PBEsol run on Ca-Mg-Bi compound CaMg2Bi2 (space group No. 164) finished: bulk modulus = 38 GPa [lab value: bulk modulus = 36 GPa (resonant ultrasound spectroscopy)]
r2SCAN run on lead mercury tin telluride Pb2HgSn2Te5 (space group No. 99) (remark: doubtful: the k-mesh, or the interpolation on it, may be too coarse) finished: lattice constant a = 4.447 Å
PBEsol run on Ge3Si3N8 (space group Pm), +0.75% biaxial strain in the (001) plane finished: volume = 11.5 Å³/atom
BLYP run on Al2NP (space group No. 160) finished: volume = 16.1 Å³/atom
PBE run on Li2AgSb (space group Cmcm), +0.8% biaxial strain in the (001) plane finished: energy relative to the unstrained cell = 0.398 meV/atom, mean in-plane stress, positive in tension = 0.464 GPa
SevenNet-l3i5 (machine-learned potential) run on Ni-Zn-Sn compound NiZnSn2 (space group No. 164) finished: shear modulus (Hill average) = 21.86 GPa, Young's modulus (Hill average) = 58.91 GPa, elastic constant C11 = 88.04 GPa, elastic constant C12 = 49.79 GPa, elastic constant C13 = 45.33 GPa, elastic constant C33 = 129.8 GPa
PBEsol run on In5Sc3N8 (space group Cmm2) finished: theoretical band gap = 0.92 eV
PET-OMat-S (machine-learned potential) run on Ni4In (space group P-6m2) finished: lowest optical phonon at the zone centre (negative if imaginary) = 42.11 cm⁻¹
PBEsol run on rhenium molybdenum oxide ReMoO6 (space group No. 191), +1% biaxial strain in the (10-10) plane finished: mean in-plane stress, positive in tension = 4.575 GPa
r2SCAN run on zinc tin oxide ZnSnO2 (space group No. 99) finished: theoretical smallest direct gap = 2.177 eV
PBEsol run on CeSb (space group Fm-3m), +2% biaxial strain in the (001) plane, other dimensions held finished: mean distance to the nearest neighbour = 3.128 Å, shortest distance from Ce to its first shell of neighbours = 3.128 Å, longest distance from Ce to its first shell of neighbours = 3.191 Å
rSCAN run on YScAlInN4 (space group No. 8), -1.2% uniaxial strain along [001] finished: theoretical band gap = 1.83 eV
MACE-MPA-0 (machine-learned potential) run on HfWCAl (space group No. 160) finished: bulk modulus = 184 GPa
r2SCAN run on ZrFeH2 (space group Cmcm) finished: magnetic moment = 0.00 μB/atom
PET-OMAD-S (machine-learned potential) run on ZrTiVN3 (space group P3m1), +1.6% uniaxial strain along [1-100] finished: energy relative to the unstrained cell = 2.033 meV/atom, uniaxial stress, positive in tension = 4.123 GPa
revPBE+D3(BJ) run on NaMgAs (space group P4/nmm) (remark: without LO-TO splitting) finished: highest zone-center phonon = 328 cm-1
PW91 run on HfN (hafnium(III) nitride) (space group No. 194), -0.5% biaxial strain in the (0001) plane (remark: doubtful: it includes the strain energy of another functional's geometry) finished: energy relative to the unstrained cell = 5.387 meV/atom
r²SCAN+rVV10 run on cobalt platinum nickel silicide CoPt3Ni4Si8 (space group No. 8) finished: volume = 13.0 Å³/atom
PBEsol run on In2BAs3 (space group No. 44) finished: volume = 22.5 Å³/atom
GFN1-xTB (tight binding) run on CuPt-type In0.5Al0.5P, -1.2% biaxial strain in the (0001) plane finished: volume = 23.4 Å³/atom
PBE run on Zn2SSe (space group P-4m2), +2.4% biaxial strain in the (110) plane, other dimensions held finished: lowest optical phonon at the zone centre (negative if imaginary) = 79.75 cm⁻¹
CHGNet 0.3.0+D3(BJ) (machine-learned potential) run on perovskite RbMnF3 (space group Pm-3m), +1.6% biaxial strain in the (001) plane finished: energy relative to the unstrained cell = 3.043 meV/atom, mean in-plane stress, positive in tension = 1.860 GPa
AM05 run on Ag9InGeBi (space group No. 156) finished: density of states within about 0.4 eV of the Fermi level = 0.310 states/eV per atom
revTPSS run on PdPtSbNa (space group P3m1), on the lattice of PdPtSbBi finished: density of states within about 0.2 eV of the Fermi level = 0.553 states/eV per atom, mean Fermi velocity = 4.879 10⁵ m/s
r²SCAN+rVV10 run on calcium strontium tin oxide CaSrSn2O6 (space group No. 121) finished: formation energy = -2.54 eV/atom
PBE run on ordered NiGe0.5Si0.5 (space group No. 25), +2.4% uniaxial strain along [100] finished: volume = 12.6 Å³/atom
LDA run on Ta4AlGeC2 (space group No. 187) finished: density = 12.79 g/cm³, mean distance to the nearest neighbour = 2.306 Å, lattice constant a = 3.118 Å, lattice constant c = 13.07 Å, mean distance from the Ta site to its 3 nearest neighbours = 2.159 Å
PET-OMat-S (machine-learned potential) run on chromium manganese phosphide CrMnP2 (space group No. 164) finished: shear modulus (Hill average) = 86.40 GPa, Young's modulus (Hill average) = 218.1 GPa, elastic constant C11 = 188.8 GPa, elastic constant C12 = 98.10 GPa, elastic constant C13 = 144.9 GPa, elastic constant C33 = 305.4 GPa
rev-vdW-DF2 run on Sc4SeS5, sheet finished: theoretical smallest direct gap = 1.263 eV
PBE run on lithium lead titanium oxide Li2PbTiO4 (space group No. 119), at 6 GPa finished: change in volume = -4.901 %
r²SCAN0 run on Mg3ZnS4 (space group Pm-3m), -0.75% biaxial strain in the (001) plane (remark: doubtful: the step to a band edge, which was taken from another method's bands, may not hold here) finished: theoretical smallest direct gap = 2.427 eV
MACE-MPA-0 (machine-learned potential) run on copper mercury carbide Cu3HgC (space group No. 221) finished: lowest optical phonon at the zone centre (negative if imaginary) = 81.05 cm⁻¹